First-principles data

NaBaBr3 (Cmcm) by DD-RSH-CAM with spin-orbit coupling → theoretical band gap 6.86 eV
TaOF3 (Immm) by r2SCAN+rVV10 → theoretical band gap 3.39 eV
trigonal Mg8Cd2SeS9 (P3m1) by DFT-HSE06 → theoretical band gap 2.46 eV
trigonal In2SnSe3 (P3m1) by DFT-HSE06 → theoretical band gap 0.81 eV
SbSeS5 (P1) by DFT-HSE06 → theoretical band gap 2.38 eV
rhombohedral PtSeS (R3m) by r2SCAN+D4 → theoretical band gap 0.84 eV
monoclinic calcium titanium silicate (CaTiSiO5) (C2/c) by DFT-HSE06 → theoretical band gap 4.73 eV
orthorhombic TiGeSi (Fdd2) by DFT-r2SCAN → theoretical band gap 0.00 eV
ZnIn2SnP4 (P-42m) by r2SCAN+rVV10 → theoretical band gap 0.84 eV
monoclinic Ta3SeS8 (P21/m) by vdW-DF-cx → theoretical band gap 0.00 eV
monoclinic TiGeWO6 (Cc) by r2SCANh → theoretical band gap 2.01 eV
monoclinic Ca2MgBi2 (Pm) by DFT-HSE06 → theoretical band gap 0.42 eV
rhombohedral Be2PF (R-3m) by TASK → theoretical band gap 2.92 eV
La2SiO5 (P21/c) by DFT-r2SCAN → theoretical band gap 5.11 eV; vs measured: optical gap 4.94 eV (undoped, indirect-allowed Tauc plot, diffuse reflectance)
triclinic Mg2AsI6Br (P-1) by DFT-HSE06 → theoretical band gap 3.31 eV
tetragonal CdBeTe2 (P-4m2) by DFT-r2SCAN → theoretical band gap 1.95 eV
monoclinic HfGeTe4 (Cm) by DFT-HSE06 → theoretical band gap 0.97 eV; vs measured: HfGeTe4 (Cmc21): band gap 0.6 eV (UV-vis-NIR absorption)
rhombohedral CaYOsIr3 (R3m) by DFT-r2SCAN → theoretical band gap 0.00 eV
triclinic Pb4La2O7 (P-1) by DFT-HSE06 → theoretical band gap 2.39 eV
cubic Tl3AsS3 (P213) by DFT-HSE06 → theoretical band gap 2.07 eV
zircon-type LuVO4 (I41/amd) by DFT-HSE06 → theoretical band gap 4.59 eV; vs measured: band gap 3.8 eV (single crystal)
K3(O2)Br (P4/mmm) by DFT-HSE06 → theoretical band gap 2.91 eV
orthorhombic Li2CuVS4 (Pma2) by DFT-r2SCAN → theoretical band gap 1.36 eV
Sn2As5 (C2/m) by DFT-r2SCAN → theoretical band gap 0.67 eV
monoclinic CuAlGe2N4 (Pc) by DFT-HSE06 → theoretical band gap 2.50 eV
zinc blende boron phosphide, start: r²SCAN by GW (G0W0@r2SCAN) → theoretical band gap 2.14 eV; vs measured: band gap 2.0 eV (300 K)
cubic Zn2S (Pa-3) by DFT-HSE06 → theoretical band gap 0.00 eV
orthorhombic RbB2PO6 (Pna21) by DFT-HSE06 → theoretical band gap 7.23 eV
LiAgGa2Te4 (I-42m) by DFT-HSE06 → theoretical band gap 1.14 eV
beta-cuprous aluminate by DFT-r2SCAN → theoretical band gap 0.79 eV
low-temperature monoclinic barium bismuthate (P21/c) by DFT-HSE06 → theoretical band gap 0.70 eV
orthorhombic GeOsS (Pmn21) by DD-RSH-CAM with spin-orbit coupling → theoretical band gap 1.03 eV